Calculated properties

| compound | space group | system | expt. | method | remark | result |
|---|---|---|---|---|---|---|
| ZnTiF6 | R-3 | - | - | DFT (r2SCAN) | without LO-TO splitting | highest zone-center phonon 656 cm⁻¹ |
| TaSi | Pnma | -1% uniaxial strain along [001] | - | hybrid DFT (HSE06) | - | density of states within about 0.2 eV of the Fermi level 0.408 states/eV per atom; energy relative to the unstrained cell 1.799 meV/atom; uniaxial stress, positive in tension -3.782 GPa |
| Pt4Cu | I4/mmm | - | - | hybrid DFT (HSE06) | - | computed band gap 0.0 eV |
| Na2TiTeO6 | Fm-3m | - | - | mBEEF | - | computed band gap 2.2 eV |
| Y5InN6 | P2/m | +2.4% biaxial strain in the (010) plane | - | DFT (PBEsol) | - | lowest optical phonon at the zone centre (negative if imaginary) 59.68 cm⁻¹ |
| Pd3TeS3Se2 | Cm | on the lattice of Pt3TeS3Se2 | - | HSE06+D3(BJ) | - | computed band gap 0.0 eV |
| Si3GeSn2 | I-4m2 | +2% biaxial strain in the (001) plane | - | GFN1-xTB (tight binding) | - | energy relative to the unstrained cell 5.148 meV/atom; mean in-plane stress, positive in tension 1.567 GPa |
| In3GaAl2As6 | Pmm2 | - | - | PET-OMAD-S (machine-learned potential) | - | volume 25 Å³ per atom |
| InAlAsSb | R3m | - | - | DFT (r2SCAN) | - | lattice constant a 4.333 Å; lattice constant c 42.67 Å; density 4.861 g/cm³; mean distance to the nearest neighbour 2.633 Å |
| In3GaAs4 | Amm2 | - | In0.75Ga0.25As (alloy, F-43m): band gap = 0.57 eV (12 K, band-to-band photoluminescence peak) | hybrid DFT (HSE06) | - | computed band gap 0.6 eV |
| InAl3Sb2As2 | Cm | - | - | DFT (LDA) | doubtful: it includes the strain energy of another functional's geometry | formation energy -0.2 eV per atom |
| HfRu2Cd | P4/mmm | - | - | DFT (r2SCAN) | - | volume 16 Å³ per atom |
| YScPdCu | Amm2 | - | - | hybrid DFT (HSE06) | - | density of states within about 0.2 eV of the Fermi level 0.569 states/eV per atom; mean Fermi velocity 4.455 10⁵ m/s |
| ZnCd2O3 | Cmc2_1 | - | - | PBEsol+D3 | doubtful: it includes the strain energy of another functional's geometry | energy of mixing from ZnO and CdO in the P63mc structure 0.132 meV/atom |
| Rb3KI4 | Cmmm | - | - | rVV10 | - | computed smallest direct gap 3.420 eV |
| BAl2N3 | Cc | -2% biaxial strain in the (100) plane | - | LMBJ | - | computed band gap 4.5 eV |
| W2PbP | Cmm2 | - | - | DFT (PBEsol) | - | density of states within about 0.4 eV of the Fermi level 0.587 states/eV per atom; highest zone-centre vibration of the computed cell 378.1 cm⁻¹ |
| SrYSi | I4/mmm | - | - | DFT (r2SCAN) | - | density 3.761 g/cm³; mean distance to the nearest neighbour 3.163 Å; lattice constant a 4.656 Å; lattice constant c 16.67 Å; mean distance from the Si site to its 10 nearest neighbours 3.336 Å |
| Zn3BiI3 | Pm | - | - | MS-PBEl | - | computed smallest direct gap 0.454 eV |
| Ga3AlP2Sb2 | Cmm2 | - | - | DFT (LDA) | - | hole mass (harmonic mean over directions) 0.127 m_e |
| HgO | P3_221 | - | density = 11.14 g/cm³ (trigonal), a = 3.577, c = 8.681 Å (trigonal) | DFT (PBEsol) | - | density 10.91 g/cm³; mean distance to the nearest neighbour 2.028 Å; lattice constant a 3.614 Å; lattice constant c 8.743 Å; mean distance from the O site to its 2 nearest neighbours 2.028 Å |
| Al2Se5 | I4/m | - | - | PET-OMAD-S (machine-learned potential) | without LO-TO splitting | highest zone-center phonon 392 cm⁻¹ |
| TiSnS3Se | Cm | - | - | r2SCAN+rVV10 | - | volume 22 Å³ per atom |
| ScAgSn2 | P4/mmm | - | - | hybrid DFT (HSE06) | doubtful: it includes the strain energy of another functional's geometry | formation energy -0.4 eV per atom |